trigonal Al3NPAs (P3m1), +1% isotropic strain within the (0001) plane by MACE-MPA-0 (machine-learned potential) -> atomic volume 18 Å³/atom
PbSnSSe (Amm2), at 2 GPa by PET-OMat-S (machine-learned potential) -> atomic volume 26 Å³/atom
Pd4SiGe3 (P21/m), at 3 GPa by r2SCAN -> atomic volume 15 Å³/atom
Mg3ZnO4 (Cmmm), -1.2% biaxial strain in the (001) plane by rigid-ion Morse (force field) -> atomic volume 9 Å³/atom
hexagonal NbTa2C3 (P-6m2) by r2SCAN -> atomic volume 13 Å³/atom
monoclinic PbSn2Si5 (Pm), +1.2% isotropic strain within the (001) plane by GFN1-xTB (tight binding) -> atomic volume 27 Å³/atom
tetragonal TiZrPb2O6 (P4mm) by MACE-MPA-0 (machine-learned potential) -> atomic volume 15 Å³/atom
hexagonal BiInS2 (P-6m2) by PBE -> atomic volume 31 Å³/atom
hexagonal Ti5Si3 by PET-MAD-S 1.6 (machine-learned potential) -> atomic volume 15 Å³/atom [expt.: volume = 15.57 Å³/atom (diffraction)]
Pb2CdSn2Te5 (P4mm) by r2SCAN -> atomic volume 32 Å³/atom
orthorhombic CdSiH3F3 (Pmmm) by SevenNet-l3i5 (machine-learned potential) -> atomic volume 15 Å³/atom
TiVO4 (I-4m2) by PET-OMat-S (machine-learned potential) -> atomic volume 12 Å³/atom
tetragonal TiSnBa2O6 (P4/mmm), +1% isotropic strain within the (110) plane by PBEsol -> atomic volume 13 Å³/atom
trigonal AlGa2N3 (P3m1), P3m1-ordered, unlike-pair fraction 33% by PBEsol -> atomic volume 11 Å³/atom
tetragonal Hg2SeTe (P4/mmm) by LDA -> atomic volume 24 Å³/atom
cubic SnZrBa2O6 (Fm-3m), at a pressure of 8 GPa by PBEsol -> atomic volume 14 Å³/atom
Al2Ti5C3 MAX phase, +1% isotropic strain within the (10-10) plane by PET-MAD-S 1.6 (machine-learned potential) -> atomic volume 13 Å³/atom
rhombohedral ZrHf4CN4 (R3m), +1.2% strain applied along the [1-100] axis by PBE -> atomic volume 12 Å³/atom
tetragonal Nb2TaCs3O9 (P4mm) by MACE-MPA-0+D3(BJ) (machine-learned potential) -> atomic volume 19 Å³/atom
orthorhombic Ga4As3P (Pmm2) by GFN1-xTB (tight binding) -> atomic volume 24 Å³/atom
hexagonal Ga2SeS (P63mc) by PBE+D3(BJ) -> atomic volume 23 Å³/atom
tetragonal HgCdSe2 (P-4m2), -1.5% isotropic strain within the (001) plane by PBE -> atomic volume 30 Å³/atom
In3GaPAs3 (Pmm2), -0.75% uniaxial strain along [100] by PET-OMat-S (machine-learned potential) -> atomic volume 27 Å³/atom
rhombohedral NbKO3 by PBEsol -> atomic volume 13 Å³/atom [expt.: NbKO3 (P4mm): volume = 12.98 Å³/atom (diffraction)]
rock-salt PbSe (Fm-3m) by PW91 -> atomic volume 30 Å³/atom [expt.: volume = 28.67 Å³/atom (298 K, diffraction)]
orthorhombic AuAgS (Cmcm) by LDA -> atomic volume 19 Å³/atom
GeTiO4 (Cmmm) by PBE -> atomic volume 10 Å³/atom
rhombohedral AlGa3InSb5 (R3m), +2% isotropic strain within the (0001) plane by PET-OMAD-S+D3(BJ) (machine-learned potential) -> atomic volume 30 Å³/atom
monoclinic SnZrGe4Si2O16 (Cm), -2.4% strain applied along the [001] axis by PBEsol -> atomic volume 10 Å³/atom
tetragonal Zr4HfO10 (I4/mmm), -2.25% isotropic strain within the (001) plane by PBEsol -> atomic volume 10 Å³/atom
SrPbSiGeO6 (Pmmm), -1.5% biaxial strain in the (001) plane by PET-OMAD-S (machine-learned potential) -> atomic volume 10 Å³/atom
hexagonal MoZrN2 (P-6m2), -1% isotropic strain within the (10-10) plane by SevenNet-0 (machine-learned potential) -> atomic volume 11 Å³/atom